Calculated properties

We ran PBE on Hg on the Ga site in orthorhombic AlGaN2 (Pmc21) (1 of 8 replaced) and found that its net spin magnetization integrated over the cell is 1 μB and its maximum atom-resolved spin moment is 0.176 μB.

We ran WC on tetragonal AgAu3IrPt (P4mm) (remark: doubtful: it includes the strain energy of another functional's geometry) and found that its excess enthalpy over a mechanical mixture of P4mm PtAg2Au3 and P4mm PtIr2Au3 is 73.86 meV/atom.

We ran PBEsol on the (010) surface of monoclinic O6Se2Si (P21/c) (6.5 Å thick) (remark: doubtful: it includes the strain energy of another functional's geometry) and found that its surface energy σ is 1.1 J/m^2.

When a freestanding sheet of CdI2-type HfSe2 (3 ML) is calculated with LDA, the cleavage energy Ecl is 0.2 J/m^2.

We ran PBE+D3(BJ) on monoclinic Ga4SSe2Te (P2/m) and found that its V/N is 25 A^3/atom.

When orthorhombic S2Sn (Fdd2) is calculated with LDA (remark: doubtful: it relaxed to a cell whose proportions differ from the given one's by over 8%), the calculated Eg is 1.6 eV. When S2Sn (P-3m1) is measured, the band gap is 2.34 eV (indirect absorption edge at 5-300 K).

When the (11-20) surface of rhombohedral AlGaNP (R3m) (3.5 Å thick) is calculated with LDA, the conduction band minimum below the vacuum level is 3.5 eV.

When cubic Fe7Pd (Im-3m) is calculated with PBE, the cell parameter a is 5.822 Å, the ρ is 8.371 g/cm3, the nearest-neighbor distance averaged over all atoms is 2.521 Å and the average bond length from Pd to its 8 closest atoms is 2.521 Å.

When the (010) surface of SnGe2Te3 (Cm) (6.5 Å film) is calculated with LDA (remark: doubtful: it includes the strain energy of another functional's geometry), the surface energy σ is 0.5 J/m^2.

When the (11-20) surface of rhombohedral Al5As3P2 (R3m) (8.0 Å thick) is calculated with r²SCAN, the conduction band minimum below the vacuum level is 4.2 eV.

We ran PBE on the (0001) surface of β-Ge3N4 (P63/m) (4.7 Å film) and found that its conduction band minimum below the vacuum level is 5.8 eV.

We ran PBEsol on Sn on the In site in a sheet of BiInS3 (1 of 7 replaced) and found that its net spin magnetization integrated over the cell is 1 μB and its maximum atom-resolved spin moment is 0.155 μB.

We ran WC on the (0001) surface of Te-I (7.9 Å thick) (remark: doubtful: it includes the strain energy of another functional's geometry) and found that its surface energy σ is 0.6 J/m^2.

We ran PBE+D3(BJ) on a freestanding sheet of monoclinic MoS4W (C2/m) (2 ML) and found that its IP is 5.4 eV.

We ran r²SCAN+rVV10 on the (11-20) surface of trigonal Al2NP (P3m1) (8.7 Å thick) and found that its IP is 5.2 eV.

We ran rSCAN on Ga on the Al site in hexagonal AlRh3 (P63/mmc) (1 of 6 replaced) (remark: doubtful: it includes the strain energy of another functional's geometry) and found that its substitution energy is 0.7 eV.

When the (001) surface of scheelite-type MoO4Sr (I41/a) (6.1 Å thick) is calculated with PBE, the IP is 7.1 eV.

We ran PBE+D3(BJ) on a neutral S antisite on the Mo site (next to 6 S) in trigonal Mo2S3Se (P3m1) (24-atom host supercell) (remark: doubtful: the moment doesn't fit the electron count, so bands are partly filled on this k-mesh) and found that its net spin magnetization integrated over the cell is 0.796 μB and its maximum atom-resolved spin moment is 0.133 μB.

We ran LDA on tetragonal MnMo4Ni2Pt (P4/mmm) and found that its average DOS within approximately ±0.4 eV of the Fermi level is 0.725 states/eV per atom.

When alpha-SSn is calculated with LDA, the calculated Eg (direct) is 1.026 eV. As measured, it has a smallest direct gap of 1.39 eV (alpha-SSn, orthorhombic Pnma, single crystal, 27 K, spectroscopic ellipsometry).

We ran GFN1-xTB (tight binding) on NbWMo2S8 (Pmm2) and found that its average DOS within approximately ±0.4 eV of the Fermi level is 0.322 states/eV per atom.

When orthorhombic Al5As5GaP (Pmm2) is calculated with PBE, the bulk modulus is 69 GPa.

When monoclinic AlIn2N6Sc3 (Cm) is calculated with PBEsol, the excess enthalpy over a mechanical mixture of Cm ScInN2 and Cm ScAlN2 is 35.18 meV/atom.

When tetragonal Cd4HgTe5 (I-4) is calculated with PBEsol, the directional harmonic mean hole mass ⟨1/mh*⟩⁻¹ is 0.083 m_e.